Calculated properties

| Formula | Functional | Average volume per atom [A^3/atom] | experiment |
|---|---|---|---|
| cubic BaZrO3 | rigid-ion Morse (force field) | 14.8 | volume = 14.73 Å³/atom (diffraction) |